DFT results

- CsScTe2 in R-3m: DFT (r2SCAN) conduction-band effective mass 0.58 m_e
- Ga$_{3}$AlAs$_{2}$Sb$_{2}$ in P3m1: hybrid DFT (HSE06) (remark: doubtful: the gap is so narrow that the bands may be inverted) hole effective mass (harmonic mean over directions) 0.119 m_e
- 2H-TaS$_{2}$, +3% strain applied along the [11$\bar{2}$0] axis: BEEF-vdW V/N 21 Å3/atom [lab value: unstrained TaS2 (P63/mmc): volume = 19.18 Å³/atom (diffraction)]
- InGaSe$_{2}$I$_{2}$ in Cm, (010)-plane biaxial strain: -0.75%: HSE06+D3(BJ) (remark: without LO-TO splitting) highest-frequency Γ mode without LO–TO splitting 268 cm⁻¹
- RbLiCdS$_{2}$ in I$\bar{4}$m2: PBEsol+D3(BJ) computed E$_{g}$^dir 1.881 eV
- Sr$_{2}$CdO$_{3}$ in Immm: DFT (r2SCAN) conduction-band effective mass 0.40 m_e
- V$_{6}$PtIn in Pm$\bar{3}$: MACE-MPA-0 (machine-learned potential) (remark: without LO-TO splitting) highest-frequency Γ mode without LO–TO splitting 220 cm⁻¹
- NbNiPt in C2/c, +4.5% biaxial strain in the (001) plane, other dimensions held: DFT (PBEsol) wavenumber of the lowest-lying optical phonon at the Brillouin zone centre (negative if imaginary) 77.24 cm⁻¹